crystal & symmetry & system & functional & remark & result & observed \\
\hline
tetragonal intermetallic MnFePtNi₉ & P4mm, no. 99 & +1% biaxial strain parallel to (110) & GGA-PBE & - & lattice constant a 3.599 Å; lattice constant c 10.88 Å; density 9.826 g/cm³; mean distance to the nearest neighbour 2.515 Å; shortest distance from Fe to its first shell of neighbours 2.506 Å; longest distance from Fe to its first shell of neighbours 2.566 Å & - \\
cubic sodium yttrium chloride Na₃YCl₆ & Fm3̄m, no. 225 & - & PET-OMat-S (machine-learned potential) & - & energy of formation -2.04 eV per atom & - \\
SnGe₃Se₄ & - & 2D slab, isotropic in-plane strain of -1.6% & GGA-PBE & - & mean electron mass 0.18 electron masses & - \\
monoclinic ruthenium cobalt nickel germanide RuCoNi₂Ge₄ & Pm, no. 6 & -1.5% biaxial strain parallel to (001) & GGA-PBE & - & density of states within about 0.4 eV of the Fermi level 0.411 states/eV per atom & - \\
trigonal SnSiGe₂ & P3m1, no. 156 & P3m1 atomic arrangement with 17% mixed pairs & DFT-LDA & doubtful: it includes the strain energy of another functional's geometry & energy of formation 0.08 eV per atom & - \\
tetragonal intermetallic Mn₃Co₃In₂ & P4̄m2, no. 115 & - & PET-OMat-S (machine-learned potential) & without LO-TO splitting & top optical phonon 246 cm⁻¹ & - \\
δ-HfN & - & - & WC & - & volume 11.4 Å³ per atom & volume = 11.53 Å³/atom (diffraction) \\
HfP2S6 & Fdd2 & - & MACE-MPA-0 (machine-learned potential) & - & bulk modulus 10 GPa & - \\